Simulation summary

| formula | space group | system | experiment | functional | remark | result |
|---|---|---|---|---|---|---|
| TiVMn2 | P4/mmm | - | - | r²SCAN | - | hydrostatic bulk modulus 40.8 GPa; universal anisotropy index 0.64 |
| low quartz (silica) | - | Al<sub>Si</sub>-C<sub>O</sub> | - | r²SCAN | Al_Si–C_O(+3) may not be converged | metastable transition level above valence band (+3/+2) 1.24 eV |
| Ba<sub>2</sub>(CO<sub>3</sub>)F<sub>2</sub> | Pbcn, No. 60 | for T = 300 K | - | r²SCAN | - | lattice thermal diffusivity 0.73 mm²/s; heat capacity weighted anharmonic linewidth percent of frequency 3.8 |
| Yb<sub>3</sub>Si<sub>5</sub>/In<sub>2</sub>AsP(001) | - | - | - | r²SCAN | - | interface energy 0.10 J/m² |
| Ti<sub>3</sub>Ni<sub>2</sub>Ir<sub>2</sub> | C2/m, No. 12 | - | - | r²SCAN | - | quadrupole coupling size (Ir) 278 MHz; highest NQR line (Ir) 156 MHz |
| yttrium carbodiimide (Y<sub>2</sub>(CN<sub>2</sub>)<sub>3</sub>) | C2/m, No. 12 | point defect Y<sub>i</sub> | - | r²SCAN with HSE06 band edges | - | transition level above valence band (+2/+1) 2.61 eV; transition level below conduction band (+2/+1) 0.96 eV |
| La6RuCl11 | C2/m | - | - | r²SCAN+rVV10 | - | calculated least direct gap 0.31 eV |
| Sc<sub>4</sub>Ir<sub>2</sub>PtZn | R-3m, No. 166 | 193Ir Mössbauer parameters | - | r²SCAN | - | quadrupole splitting (Ir) -0.04 mm/s; field gradient Vzz (Ir) -0.25 ×10²¹ V/m²; field gradient's asymmetry (Ir) 0.00 |
| K2ZrGe2O7 | C2/c | Al on Ge's site, in the growth that favours it most | - | r²SCAN with HSE06 band edges | further charges may be stable | formation energy with Fermi level in mid gap 0.19 eV |
| La<sub>2</sub>IrPd<sub>3</sub>Ge<sub>4</sub> | P-4m2, No. 115 | - | - | r²SCAN | - | field gradient Vzz (Ir) -8.82 ×10²¹ V/m²; field gradient's asymmetry (Ir) 0.00 |
| ZrIrPtIn | I-4m2, No. 119 | - | - | r²SCAN | - | quadrupole coupling size (Ir) 284 MHz; highest NQR line (Ir) 142 MHz; field gradient Vzz (Pt) -4.26 ×10²¹ V/m²; field gradient's asymmetry (Pt) 0.00 |
| CsBiCdTe3 | Cmcm | - | - | r²SCAN+rVV10 shifted to the HSE06 gap | - | direct absorption at 589 nm 26 per μm |
| AlP(110) (F-43m)/Bi<sub>2</sub>Te<sub>3</sub>(0001) (R-3m) heterojunction | - | - | - | r²SCAN+rVV10 with HSE06 band edges | - | valence offset (film less substrate) -0.38 eV; conduction offset (film less substrate) 1.80 eV |
| LiPb2OsO6 | I4/m | - | - | r²SCAN | - | field gradient Vzz (Os) -4.76 ×10²¹ V/m²; field gradient's asymmetry (Os) 0.00; quadrupole coupling size (Os) 99.0 MHz; highest NQR line (Os) 49.5 MHz |
| PtSi3P2 | P1 | - | - | r²SCAN+SOC | The undoped crystal's own electrons and holes change the coefficient by 10 μV/K or more up to 10¹⁹ per cm³ at 900 K, and the second set's often at heavier doping and lower temperature too. Those values hang on the gap, and on giving electrons and holes the same relaxation time. r2SCAN usually makes a gap too narrow. HSE06 gives these bands a gap of 1.00 eV | undoped conductivity over relaxation time (300 K) 2.4e-06 ×10¹⁸ per Ω m s |
| copper aluminum disulfide (CuAlS<sub>2</sub>) | P-4m2, No. 115 | - | CuAlS2 (I-42d): band gap 3.35 eV; CuAlS2 (chalcopyrite, I-42d): band gap 3.5 eV | GW (G₀W₀@r²SCAN) | - | calculated least direct gap 2.98 eV; calculated band gap with spin-orbit coupling 2.95 eV; calculated least direct gap with spin-orbit coupling 2.95 eV |